DFT results

cubic VFeSb, at 8 GPa | GW (G0W0@PBE) | calculated min. direct gap: 1.061 eV
2H-SiC (space group P63mc), +3% biaxial strain in the (0001) plane | DFT-PBE | calculated min. direct gap: 3.550 eV [expt.: unstrained SiC (3C, F-43m): smallest direct gap 6.0 eV (298 K)]
AlB2N3 (space group I-4m2), +0.5% biaxial strain in the (100) plane | HSE06@PBE | calculated min. direct gap: 4.974 eV
wurtzite aluminum nitride, uniaxial strain ∥ [11-20]: +3% | PBE+D3(BJ) | calculated min. direct gap: 3.963 eV [expt.: unstrained AlN (2H, P63mc): band gap 6.2 eV (direct)]
tetragonal perovskite PTO, ε_biax = -3% in the (001) plane, all other strains zero | DFT-HSE06 | calculated min. direct gap: 3.712 eV
cubic barium fluoride (space group Fm-3m), uniaxial strain ∥ [001]: +2.4% | GW (G0W0@LDA) | calculated min. direct gap: 10.04 eV [expt.: unstrained BaF2 (Fm-3m): smallest direct gap 11.0 eV (far-UV reflectance)]
K2PtBr4 (space group P4/mmm), +2% biaxial strain in the (001) plane | DFT-PBEsol | calculated min. direct gap: 1.439 eV
iron pyrite (FeS2), at 10 GPa | DFT-PBEsol | calculated min. direct gap: 0.327 eV
Ba2InVO6 (space group Fm-3m) | HSEsol | calculated min. direct gap: 3.115 eV
CdAl2O4 (space group Fd-3m), on the lattice of ZnAl2O4 | WC | calculated min. direct gap: 3.249 eV
cubic perovskite rubidium magnesium fluoride | WC | calculated min. direct gap: 7.281 eV
zinc-blende ZnSe (space group F-43m), uniaxial strain ∥ [001]: -2.4% | DFT (LDA) | calculated min. direct gap: 1.056 eV [expt.: unstrained ZnSe (F-43m): band gap 2.69 eV (direct)]
α-germanium monotelluride | PBE0@PBE | calculated min. direct gap: 1.555 eV
zinc-blende gallium(III) phosphide (space group F-43m) | DFT-r2SCAN | calculated min. direct gap: 2.336 eV [expt.: smallest direct gap 2.78 eV (E0 end point of the alloy series)]
half-Heusler lithium magnesium nitride | DFT-HSE06 | calculated min. direct gap: 3.637 eV [expt.: LiMgN (alloy, Fm-3m): band gap 3.3 eV]
wurtzite zinc(II) oxide (space group P6_3mc), ε_biax = +1.6% in the (0001) plane, all other strains zero | WC | calculated min. direct gap: 0.875 eV [expt.: unstrained ZnO (wurtzite, P63mc): band gap 3.35 eV (300 K, direct)]